EAM (force field) predicts that triclinic Pt₄Cu₅Al (P-1, triclinic) has a cell volume per atom of 13 Å³/atom. SevenNet-l3i5 (machine-learned potential) predicts that the (001) surface of orthorhombic Mn₅Ga₆ (Immm, orthorhombic) (film thickness 11.8 Å) has an E_surf of 0.9 J m⁻². MACE-MPA-0 (machine-learned potential) predicts that a neutral O vacancy (site 6 of 6) in CdZn5O6 (Cm) (24-atom cell, from the pure elements) has a formation enthalpy of 4.4 eV. hybrid DFT (HSE06) predicts that the point defect Nb_V in monoclinic VP₂O₇ (P2₁, monoclinic) (1 out of 4) (remark: doubtful) has a calculated largest spacing between adjacent energy levels near the Fermi level of 1.682 eV. DFT (r2SCAN) predicts that the point defect Hg_Ga (site 2 of 2) in triclinic MnGa₂S₂Se₂ (P1, triclinic) (1 out of 10) has a unit-cell edge length a of 5.561 Å, a lattice parameter b of 5.586 Å, a lattice parameter c of 6.585 Å, an average distance from the dopant site to its 4 nearest neighbors of 2.597 Å and a change in cell volume per atom of 0.865 %. HISS+SOC gives the (010) surface of orthorhombic Ag₂Se (Pnma, orthorhombic) (film thickness 9.6 Å) a CBM depth below vacuum of 4.3 eV. DFT (r2SCAN) gives the point defect P_Cd in cinnabar CdTe (P3₁21, trigonal) (1 out of 12) (remark: doubtful) a net spin magnetisation per cell of 1 Bohr magnetons. DFT (r2SCAN) predicts that the point defect S_O in rhombohedral CdCoC₂O₆ (R-3, rhombohedral) (1 out of 24) has a net spin magnetisation per cell of 12 Bohr magnetons and a largest local spin magnetic moment μ_spin of 2.671 Bohr magnetons. SevenNet-0 (machine-learned potential) gives orthorhombic Ti₂O₃ (Pbcn, orthorhombic) a cell volume per atom of 10 Å³/atom. Experimentally, Ti2O3 (R-3c) has a volume of 10.44 Å³/atom (diffraction). DFT (PBEsol) predicts that the (110) surface of Zr4FeGa (P4/mcc) (4.6 Å film) has an E_vac − EF of 3.4 eV. DFT (PBEsol) predicts that the point defect Zr_Sc in tetragonal Mg₆LaSc (P4/mmm, tetragonal) (1 out of 4) has a substitution energy of 0.5 eV. DFT (PBEsol) predicts that the point defect In_La⁰ (next to 2 In and 10 La) in cubic La₇In (Fm-3m, cubic) (32-atom supercell, La-rich conditions) has a formation enthalpy of 0.7 eV. DFT (PBEsol) predicts that HfCuZn (P-62m) has a bulk modulus K of 142 GPa. HISS gives the (11-20) surface of Cu2Al3 (P-3m1) (6.1 Å film) an E_vac − EF of 4.7 eV. DFT (PBEsol) predicts that the point defect Sn_Ga in tetragonal Fe₅Ga₂Al (I4/mmm, tetragonal) (25% Sn doping) has a density of electronic states g(E) within roughly 0.4 eV on either side of the Fermi level of 1.145 states/eV per atom, a near-EF spin polarization of -28.87 %, a net spin magnetisation per cell of 13.7 Bohr magnetons and a largest local spin magnetic moment μ_spin of 2.492 Bohr magnetons. HISS predicts that orthorhombic Gd₃InO₆ (Cmc2₁, orthorhombic) has a calculated largest spacing between adjacent energy levels near the Fermi level of 4.888 eV, a calculated ε(lowest unoccupied) − ε(highest occupied) of 4.888 eV and a largest local spin magnetic moment μ_spin of 6.937 Bohr magnetons.